Computed values

Task: estimate the hybrid DFT (HSE06) result for Mg₃Be₃Se₅Te [P3m1].
Answer: mean atomic volume 22.4 Å^3/atom

Task: estimate the PET-OMAD-S (machine-learned potential) result for CuBiO₂ [P2₁/m].
Answer: mean atomic volume 15.9 Å^3/atom

Q: What does DFT (LDA) give for Ta₂Sn₂S₇Se [P3m1]?
A: The mean atomic volume is 20.3 Å^3/atom.

Q: What does MEAM (force field) give for CrCo8 [I4/mmm]?
A: The mean atomic volume is 11.1 Å^3/atom.

Q: What does MACE-MPA-0 (machine-learned potential) give for Sc₂FeCo₃ [R3̄m] (-0.8% equibiaxial strain in (0001))?
A: The mean atomic volume is 13.8 Å^3/atom.

Task: estimate the DFT-PBEsol result for Si₃Ge₂Sn [I4̄m2].
Answer: mean atomic volume 23.0 Å^3/atom

Task: estimate the DFT (r2SCAN) result for Mn₅Ir [Cmmm].
Answer: mean atomic volume 14.2 Å^3/atom

Q: What does SCAN+rVV10 give for GaSb₃P₃As [Pm]?
A: The mean atomic volume is 22.8 Å^3/atom.

Task: estimate the MACE-MPA-0+D3(BJ) (machine-learned potential) result for C₄H₉NO₄S [Pc].
Answer: mean atomic volume 9.7 Å^3/atom
As measured, it has a volume of 9.66 Å³/atom (133 K, diffraction).

Q: What does r2SCAN+D3(BJ)-ATM give for C3H6N8 [P-1] (at 2 GPa)?
A: The mean atomic volume is 7.8 Å^3/atom.
Experimentally, C3H6N8 (P-1) at ambient pressure has a volume of 8.57 Å³/atom (150 K, diffraction).

Q: What does SevenNet-0 (machine-learned potential) give for Ti₅C₂N₃ [Immm] (-3% equibiaxial strain in (001))?
A: The mean atomic volume is 9.5 Å^3/atom.

Task: estimate the DFT-PBEsol result for Hf₂C [Pnma].
Answer: mean atomic volume 16.0 Å^3/atom